In9Pd2Sr3 (Immm, orthorhombic) | r2SCAN | cell volume per atom: 25.5 Å³ per atom
C8H16N6O6S2 (P-1) | r2SCAN+rVV10 | cell volume per atom: 9.1 Å³ per atom; vs experiment: volume = 9.47 Å³/atom (296 K, diffraction)